Calculated properties

Within r²SCAN, La2PtPdP2 [P-6m2] is found to have a mean atomic volume of 21.1 Å³ per atom.
ordered In0.8Al0.2P0.2Sb0.8 [R3m] was studied in HSE, where its mean atomic volume equals 32.0 Å³ per atom.
IrCu3Al2 [Cmmm] was studied in r²SCAN+rVV10, where its mean atomic volume equals 12.8 Å³ per atom.
ordered RuGe0.5Si0.5 [Fm-3m] was studied in r²SCAN, where its mean atomic volume equals 13.0 Å³ per atom.
Within r²SCAN, NbWMo4 [Cmmm] is found to have a mean atomic volume of 16.0 Å³ per atom.
Within GGA-PBEsol, ordered Mg0.5Zn0.5S [Pmc21] is found to have a mean atomic volume of 20.9 Å³ per atom.
Ag2GeTe2S [Cmc21] was studied in MACE-MPA-0 (machine-learned potential), where its mean atomic volume equals 29.0 Å³ per atom.
Within PET-OMat-S (machine-learned potential), SrAgSn3 [I4mm] is found to have a mean atomic volume of 28.9 Å³ per atom.
Ca2NiPd [Immm] was studied in HISS, where its mean atomic volume equals 21.3 Å³ per atom.
Within PET-MAD-S 1.6+D3(BJ) (machine-learned potential), SbGaF6 [R-3] is found to have a mean atomic volume of 13.6 Å³ per atom.
Measurements on LaRu2Al2B (P4/mmm) find a volume of 16.73 Å³/atom (295 K, diffraction). LaRu2Al2B [P4/mmm] was studied in HISS, where its mean atomic volume equals 16.5 Å³ per atom.
Experiment gives SnS (Pnma) a volume of 24.31 Å³/atom (diffraction). Within HSE, orthorhombic SnS [Pnma] is found to have a mean atomic volume of 25.3 Å³ per atom.
Within HSE, ZrIrCuIn [F-43m] is found to have a mean atomic volume of 16.9 Å³ per atom.
Within GGA-PBEsol, RuPtAgAl3 [Amm2] is found to have a mean atomic volume of 14.7 Å³ per atom.
When unstrained ScPd2Sn (Fm-3m) is measured, the volume is 17.19 Å³/atom (diffraction). full-Heusler ScPd2Sn (+3% uniaxial strain along [001]) was studied in rev-vdW-DF2, where its mean atomic volume equals 18.0 Å³ per atom.
NbZrMo4 [F-43m] was studied in MS2, where its mean atomic volume equals 17.5 Å³ per atom.
La6N2O2Se3S [Cm] was studied in GGA-PBEsol, where its mean atomic volume equals 23.1 Å³ per atom.
Within r²SCAN, Ti2AlN [R3m] is found to have a mean atomic volume of 13.1 Å³ per atom.
Within r²SCAN, MgRuCoSi [F-43m] is found to have a mean atomic volume of 12.2 Å³ per atom.
KNa4CuO2Se [P4/mmm] (-1.5% uniaxial strain along [001]) was studied in N12, where its mean atomic volume equals 20.5 Å³ per atom.
Within HSE, W2TiSiC4 [P3m1] (+2% biaxial strain in the (0001) plane) is found to have a mean atomic volume of 12.4 Å³ per atom.
Experiment gives GaI2 (R3c) a volume of 39.97 Å³/atom (diffraction). Within DFT-LDA, GaI2 [C2/m] is found to have a mean atomic volume of 37.0 Å³ per atom.
Experimentally, AgInTe2 (I-42d) has a volume of 33.02 Å³/atom (diffraction). chalcopyrite AgInTe2 was studied in PET-MAD-S 1.6 (machine-learned potential), where its mean atomic volume equals 34.0 Å³ per atom.
In the lab, K2Se (Fm-3m) shows a volume of 37.69 Å³/atom (diffraction). Within MS-B86bl, K2Se [Pnma] is found to have a mean atomic volume of 37.0 Å³ per atom.
Sc3Ru2Ni [Cmmm] was studied in r²SCAN, where its mean atomic volume equals 16.0 Å³ per atom.
CuAgIn2Se2Te2 [P1] was studied in GGA-PBEsol, where its mean atomic volume equals 28.3 Å³ per atom.
Within GGA-PBEsol, Y2TiMoO8 [I-4] is found to have a mean atomic volume of 11.9 Å³ per atom.
SrNi3 [R-3m] was studied in PBEsol+U, where its mean atomic volume equals 17.6 Å³ per atom.
Within r²SCAN, Zn3Ga2O6 [R3m] is found to have a mean atomic volume of 11.0 Å³ per atom.
Experiment gives W2B (I4/mcm) a volume of 12.26 Å³/atom (diffraction). W2B [I4/mcm] was studied in TM, where its mean atomic volume equals 12.2 Å³ per atom.
Within GGA-PBEsol, GdTaSbO [P4/nmm] is found to have a mean atomic volume of 19.3 Å³ per atom.
When unstrained BaAl2O4 (P6322) is measured, the volume is 14.88 Å³/atom (diffraction). Within rigid-ion Morse (force field), BaAl2O4 [C2] (-3.6% uniaxial strain along [001]) is found to have a mean atomic volume of 14.4 Å³ per atom.